DFT results

compound, symmetry, theory, remark, ΔHf [eV per atom], experiment
Pd2In3, P-3m1, "PET-OMat (a learned potential that was trained on PBE), at its own relaxed structure and not DFT's", -, -0.47, "formation enthalpy -276.1 kJ/mol (powder, 320 K, tin solution calorimetry)"
orthorhombic YTe3 (yttrium tritelluride), Cmcm, vdW-DF3-opt2, -, -0.96, -
defect chalcopyrite ZnGa2Se4, I-4, r²SCAN0, -, -0.87, -
orthorhombic KV2O4(IO3)3, Ima2, revPBE+D3, -, -1.10, -
rock-salt thorium monosulphide, -, OFR2, -, -1.95, "formation enthalpy -399.6 kJ/mol (cubic, 298 K)"
zinc-blende ZnSe, F-43m, HSEsol, -, -0.86, "formation enthalpy -38 kcal/mol, or -0.824 eV/atom (298 K)"
cubic PbF2 (plumbous fluoride), Fm-3m, RPBE, -, -2.31, "formation enthalpy -161.6 kcal/mol (β, 298 K)"
Cd12Ge17B8O58, P-4, HSEsol, -, -1.85, -
beta-beryllium diiodide, -, revTPSS, it relaxed far from the starting structure, -0.58, "BeI2 (phase not stated): formation enthalpy -192.5 kJ/mol, or -0.665 eV/atom (298.15 K)"
monoclinic Tl2Hg3S4, C2/c, DFT-r2SCAN, -, -0.31, -
orthorhombic perovskite scandium orthoaluminate, -, MS2, -, -3.41, -
B1 sodium hydride, -, DFT-PBEsol, -, -0.22, formation enthalpy -14 kcal/mol (rock-salt)
α-SnS, Pnma, DFT-PBE, -, -0.46, formation enthalpy -100 kJ/mol (298 K)
marcasite-type RuAs2, Pnnm, BEEF-vdW, -, -0.31, -
jamesonite (Pb4FeSb6S14), -, rVV10, -, -0.39, -
cubic barium metatitanate, Pm-3m, BLYP, -, -3.19, "BaTiO3 (tetragonal, P4mm): formation enthalpy -1641 kJ/mol"